Calculations on zinc-blende GaN (No. 216) with HISS yield a calculated widest gap near the Fermi level of 3.858 eV and a calculated gap between filled and empty levels of 3.858 eV. Experiment gives it a band gap of 3.27 eV (zincblende, direct).
Calculations on Ir at the Ru position (IrRu) in RuY3O7 (No. 20) (1-in-4 replacement) with r2SCAN meta-GGA (remark: not the ground state) yield a calculated widest gap near the Fermi level of 0.538 eV and a calculated gap between filled and empty levels of 0.538 eV.
Calculations on Mg substituting for In (site 1 of 3) in In3GaAl3P7 (R3m) (1 in 9) with GGA-PBEsol (remark: doubtful: it relaxed to a cell whose proportions differ from the given one's by over 8%) yield a calculated widest gap near the Fermi level of 0.931 eV and a calculated gap between filled and empty levels of 0.000 eV.
With CAM-B3LYP, we obtain for Lu at the In position (LuIn) in beta-InSe (1-in-16 replacement) a calculated widest gap near the Fermi level of 3.259 eV and a calculated gap between filled and empty levels of 3.259 eV. Experiment gives InSe (P63/mmc) a band gap of 1.34 eV (as the energy of the lowest free exciton, at 17 K, by optical absorption, on a single crystal).
Calculations on Mo substituting for Sn in alpha-SnS (Pnma) (1 in 16) with TPSSh (remark: doubtful: the moment doesn't fit the electron count, so bands are partly filled on this k-mesh) yield a calculated widest gap near the Fermi level of 0.864 eV, a calculated gap between filled and empty levels of 0.000 eV, a net spin moment of the cell of 2.5 μB and a largest spin moment on one atom of 2.302 μB. As measured, undoped SnS (orthorhombic (GeS-type, Pnma)) has a band gap of 1.16 eV (single crystal, 20 K, x-polarised optical absorption).
With mBJ, we obtain for In substituting for B in CuBS2 (I-42d) (1 in 8) a calculated widest gap near the Fermi level of 2.395 eV and a calculated gap between filled and empty levels of 2.395 eV. As measured, CuBS2 (I-42d) has an optical gap of 3.61 eV (at an unstated temperature, by diffuse reflectance, on a powder).
Calculations on Si at the P position (SiP) in a sheet of CrPO5 (1-in-4 replacement) with GGA-PBEsol (remark: doubtful) yield a calculated widest gap near the Fermi level of 1.026 eV.
With r2SCAN meta-GGA, we obtain for the neutral I vacancy (VI) in a sheet of MnMg2I6 (36 atoms per supercell) a calculated widest gap near the Fermi level of 2.572 eV and a calculated gap between filled and empty levels of 0.000 eV.